Simulation summary

When the (100) NbMoO4 surface in I4_1md is calculated with RPBE, the adsorption energy of H by RPBE is -0.22 eV.
We ran DFT (r2SCAN) on TiW2B4 in Pmma and found that its net moment is 0.00 μB/atom.
We ran hybrid DFT (HSE06) on patronite VS4 in C2/c and found that its calculated band gap is 2.47 eV. As measured, VS4 (C2/c) has a band gap of 1.0 eV (approximate).
We ran DFT (r2SCAN) on the (0001) Ta8Ir8Cu3Ga3Sn5 surface in R3m (remark: may be polar) and found that its surface energy is 1.93 J/m2.
When Ti2FeIn2 in I4/mmm is calculated with DFT (r2SCAN), the largest atomic moment is 1.94 μB, the magnetisation is 0.00 T and the size of the spin polarisation at Fermi level is 0.00 %.
When Cs5As3O10 in P41212 is calculated with r2SCAN+rVV10, the volume is 20.4 Å³/atom.
When Ba4As3 in I-43d is calculated with DFT (PBEsol), the energy of formation is -1.09 eV/atom.
When Hf5Si3 in P6_3/mcm is calculated with DFT (r2SCAN), the mean energy of a set of vacancies is 2.26 eV.
When the (0001) Ca4Nb2O9 surface in P-3c1 is calculated with DFT (r2SCAN), the ionization energy is 3.97 eV.
We ran HSEsol on Lu2P3N7 in P-421m and found that its volume is 10.8 Å³/atom.
We ran DFT (r2SCAN) on Sc2OsGa in Fm-3m and found that its net moment is 0.00 μB/atom.
We ran DFT (r2SCAN) on MgAl3SnN5 in C222_1 and found that its net moment is 0.00 μB/atom.
We ran r2SCAN+rVV10 on CsY10O10 in P4/nmm and found that its density is 3.97 g/cm³, its energy above competing phases is 77 meV/atom, its cohesive energy is 6.50 eV/atom and its states at Fermi level is 0.33 per eV per atom.
When gray elemental selenium is calculated with r2SCAN+rVV10, the volume is 27.0 Å³/atom. Measurements on Se (P3121) find a volume of 27.26 Å³/atom (diffraction).
We ran DFT (r2SCAN) on YPtAl in Pnma and found that its shear modulus is 37 GPa and its Young's modulus is 100 GPa.
When Ta14AuS2 in I4/mmm is calculated with DFT (r2SCAN), the mean surface energy of the equilibrium shape is 0.67 J/m², the share of the equilibrium shape on its main form of face is 78 %, the flatness of the equilibrium shape is 6.36, the elongation of the equilibrium shape is 1, the sphericity of the equilibrium shape is 0.55 and the formation energy of a 5 nm particle is -0.003 eV per atom.
When CsMg2RhSb3O11(OH) in P-1 (face: (0 0 1)) is calculated with r2SCAN, with faces that a learned potential relaxed and DFT didn't, the formation energy of a 5 nm particle, from slabs that a learned potential relaxed and DFT didn't is -1.694 eV per atom.
We ran DFT (r2SCAN) on TiMnSn4 in P6_222 and found that its volume is 21.8 Å³/atom.
We ran r2SCAN+rVV10 on CdZr3Se3S4 in R-3 and found that its net moment is 0.00 μB/atom.
We ran DFT (r2SCAN) on La8Ti7TcSb8O48 in P312 and found that its volume is 13.7 Å³/atom.
We ran r2SCAN+rVV10 on BaSr2Si3N6 in P2_1/c and found that its energy of formation is -1.45 eV/atom.
When the (10-13) PaCuSi surface in P6_3/mmc is calculated with DFT (r2SCAN), the work function is 3.67 eV.
We ran hybrid DFT (HSE06) on Ba10V6O25 in P-6 and found that its volume is 18.4 Å³/atom.
We ran DFT (r2SCAN) on Hf6IrGa2 in I4/mcm and found that its net moment is 0.00 μB/atom.
We ran DFT (PBEsol) on LaCoGe in P4/nmm and found that its energy of formation is -0.64 eV/atom.
We ran r2SCAN+rVV10 on CaBe2P2 in P-3m1 and found that its bulk modulus is 87 GPa.
When Ba2Sc8Ir5Pd3 in I4/mmm is calculated with DFT (PBEsol), the shear modulus is 28 GPa and the Young's modulus is 73 GPa.
When Gd16Si7O36(AsO4) in P1 is calculated with DFT (r2SCAN) (remark: the magnetic order is undecided), the largest atomic moment is 6.87 μB, the magnetisation is 0.01 T and the lead of parallel spins over the best other order is -3 meV per magnetic atom.
We ran DFT (r2SCAN) on La2TiVO6 in P2_1/c and found that its density is 6.39 g/cm³, its energy above competing phases is -39 meV/atom and its cohesive energy is 6.88 eV/atom.
When the (11-24) CaAl3 surface in P6_3/mmc is calculated with DFT (r2SCAN), the work function is 3.58 eV.
We ran DFT (PBEsol) on TaCoSi in Pnma and found that its energy of formation is -0.80 eV/atom.
We ran DFT (r2SCAN) on the (210) TaWB2 surface in P2_1/m and found that its adsorption energy of whole N2 in r2SCAN is -0.77 eV.